Calculated properties

Task: estimate the r²SCAN+rVV10 result for CsBa₃Si₄ (#11).
Answer: enthalpy of formation -0.40 eV atom⁻¹

Q: What does learned potential, on a structure that it relaxed and DFT didn't give for the (001) surface of Mg2Ir (I4/mmm)?
A: The adsorption energy of CO predicted by a machine-learned interatomic potential on its own optimized structure, with no DFT optimization is -0.63 eV.

Task: estimate the r2SCAN result for PbTcO₃ (#159).
Answer: enthalpy of formation -1.47 eV atom⁻¹

Q: What does r2SCAN give for CdAl₃PbAs₅ (#1)?
A: The shear modulus is 34 GPa and the Young's modulus E is 86 GPa.

Q: What does r2SCAN give for the (100) facet of CaPt₃Ti₄O₁₂ (#204)?
A: The surface formation energy is 1.98 J/m².

Q: What does r2SCAN give for LaAg₂Cd₈Sn (#141)?
A: The atomic volume is 22.2 Å3/atom.

Task: estimate the r2SCAN result for Co₄Rh₅Zn (#123).
Answer: calculated VBM–CBM gap 0.00 eV

Q: What does G₀W₀@r²SCAN give for K₂Li₄O₃ (#139)?
A: The calculated G0W0+SOC direct band gap is 5.89 eV and the calculated G0W0+SOC direct–fundamental gap difference is 0.02 eV.

Task: estimate the an estimate of Ce³⁺'s light (PBEsol ΔSCF and a learned potential's force constants, scaled to measurement) result for vaterite-type YBO3 (C2/c).
Answer: estimated E_em (Ce³⁺, 5d→4f) 3.38 eV

Q: What does r2SCAN give for CsTa₃Te₂S₄ (#38)?
A: The atomic volume is 28.6 Å3/atom.

As measured, Ba2PbO4 (I4/mmm) has a band gap of 1.45 eV (powder, diffuse reflectance).
Q: What does HSE06 give for Ruddlesden-Popper Ba₂PbO₄ (#139)?
A: The calculated E_g^dir is 3.11 eV and the calculated band gap in the presence of spin-orbit coupling is 2.42 eV.

Q: What does r2SCAN give for the (201) surface of In3SbS6 (P21/m) (remark: may be polar)?
A: The surface formation energy is 0.26 J/m².

Task: estimate the the study of a defect (r²SCAN+rVV10, against HSE06's band edges) result for a H interstitial in RuAsP₃ (#1).
Answer: E_form (mid-gap Fermi level, growth conditions favoring the defect) 1.58 eV

Q: What does r2SCAN give for the neutral In vacancy in In₂Nb₄N₃ (#166) (In-rich)?
A: The defect formation enthalpy ΔH_f is 1.15 eV.

Task: estimate the r²SCAN+rVV10 result for Rb4Sc3O6 (P-62m).
Answer: compression modulus 25 GPa

Q: What does r2SCAN give for K₂ZnZrSe₃S (#8)?
A: The atomic volume is 25.8 Å3/atom.

Q: What does vdW-DF3-opt2 give for BiSe₂ (#12)?
A: The magnetic moment per atom is 0.00 μB per atom.

Q: What does r²SCAN0 give for Sr₃Y₈CrF₃₂ (#1)?
A: The atomic volume is 13.0 Å3/atom.

Task: estimate the HSE06 result for RbNa₂LiSc₄O₈ (#194).
Answer: magnetic moment per atom 0.00 μB per atom

Q: What does r²SCAN+rVV10 give for HfSnO₄ (#65)?
A: The atomic volume is 12.3 Å3/atom.

Task: estimate the r²SCAN+rVV10 result for the (010) facet of Sr₂SnSe₄ (#40).
Answer: surface formation energy 0.52 J/m²

Q: What does HSE06 give for SrLaGaTiO₆ (#146)?
A: The calculated VBM–CBM gap is 4.96 eV.

Q: What does PBEsol give for Ir₃Pt₅P₃ (#109)?
A: The calculated density is 16.92 g/cm³, the E_compound − E_competing phases is 28 meV atom⁻¹ and the N(E_F) is 0.43 per eV per atom.

Q: What does r2SCAN give for the (0001) surface of Mo4PdAuN2 (P-3m1)?
A: The surface formation energy is 1.11 J/m².